First-principles data

* K2Pt3O4 (R-3m): r2SCAN (remark: without LO-TO splitting) highest zone-center phonon 601 cm⁻¹
* LiBe<sub>3</sub>AlS<sub>5</sub> (P1, no. 1): r2SCAN (remark: without LO-TO splitting) highest zone-center phonon 592 cm⁻¹
* CaBO<sub>2</sub>(OH) (P2<sub>1</sub>, no. 4): r2SCAN (remark: without LO-TO splitting) highest zone-center phonon 3583 cm⁻¹
* Tl<sub>4</sub>ZrS<sub>4</sub> (P-1, no. 2): r²SCAN+rVV10 (remark: without LO-TO splitting) highest zone-center phonon 322 cm⁻¹
* LiAlBr4 (Cmcm): LDA (remark: without LO-TO splitting) highest zone-center phonon 431 cm⁻¹
* NaHfF<sub>5</sub> (Cmcm, no. 63): r2SCAN (remark: without LO-TO splitting) highest zone-center phonon 609 cm⁻¹
* Li<sub>3</sub>NbOCl<sub>5</sub> (P2/m, no. 10): r²SCAN+rVV10 (remark: without LO-TO splitting) highest zone-center phonon 427 cm⁻¹
* RbB3O5 (I-4): r2SCAN (remark: without LO-TO splitting) highest zone-center phonon 1378 cm⁻¹
* AgCa2LaS4 (Cmmm): r2SCAN (remark: without LO-TO splitting) highest zone-center phonon 273 cm⁻¹
* PbSnCl4 (P2/m): r²SCAN+rVV10 (remark: without LO-TO splitting) highest zone-center phonon 191 cm⁻¹
* Ba2YTaO6 (I4/m): r2SCAN (remark: without LO-TO splitting) highest zone-center phonon 815 cm⁻¹
* K2PbO3 (Cmc21): r2SCAN (remark: without LO-TO splitting) highest zone-center phonon 595 cm⁻¹
* sulvanite-type Cu<sub>3</sub>TaS<sub>4</sub>: r²SCAN+rVV10 (remark: without LO-TO splitting) highest zone-center phonon 418 cm⁻¹; vs measured: Cu3TaS4 (P-43m): highest zone-centre phonon = 413 cm⁻¹ (nanostructure, Raman)
* CaBe<sub>2</sub>N<sub>2</sub> (I4/mcm, no. 140): r2SCAN (remark: without LO-TO splitting) highest zone-center phonon 1113 cm⁻¹
* Tl<sub>3</sub>AlF<sub>6</sub> (I4/mmm, no. 139): HSE06 (remark: without LO-TO splitting) highest zone-center phonon 577 cm⁻¹
* K<sub>4</sub>Ta<sub>4</sub>Si<sub>3</sub>O<sub>18</sub> (P-43m, no. 215): r2SCAN (remark: without LO-TO splitting) highest zone-center phonon 1089 cm⁻¹
* CaPb<sub>2</sub>Br<sub>6</sub> (P-62m, no. 189): r²SCAN+rVV10 (remark: without LO-TO splitting) highest zone-center phonon 176 cm⁻¹
* K<sub>2</sub>Li<sub>2</sub>Be<sub>3</sub>F<sub>10</sub> (P2<sub>1</sub>2<sub>1</sub>2, no. 18): r²SCAN+rVV10 (remark: without LO-TO splitting) highest zone-center phonon 964 cm⁻¹
* La<sub>2</sub>GeI<sub>2</sub> (P-3m1, no. 164): r²SCAN+rVV10 (remark: without LO-TO splitting) highest zone-center phonon 181 cm⁻¹
* KTlTe<sub>3</sub> (Imm2, no. 44): r²SCAN+rVV10 (remark: without LO-TO splitting) highest zone-center phonon 144 cm⁻¹
* CuP<sub>2</sub> (P2<sub>1</sub>/c, no. 14): r2SCAN (remark: without LO-TO splitting) highest zone-center phonon 491 cm⁻¹; vs measured: CuP2 (monoclinic, P21/c): highest zone-centre phonon = 496 cm⁻¹ (film, 300 K, Raman)
* HgHfS<sub>3</sub> (C2/m, no. 12): r²SCAN+rVV10 (remark: without LO-TO splitting) highest zone-center phonon 411 cm⁻¹
* TeO2 (P212121): r²SCAN+D4 (remark: without LO-TO splitting) highest zone-center phonon 814 cm⁻¹; vs measured: TeO2 (P41212): highest zone-centre phonon = 786 cm⁻¹ (at 85 K, by Raman scattering, on a single crystal)
* Tl<sub>3</sub>InCl<sub>4</sub> (P4mm, no. 99): r²SCAN+rVV10 (remark: without LO-TO splitting) highest zone-center phonon 180 cm⁻¹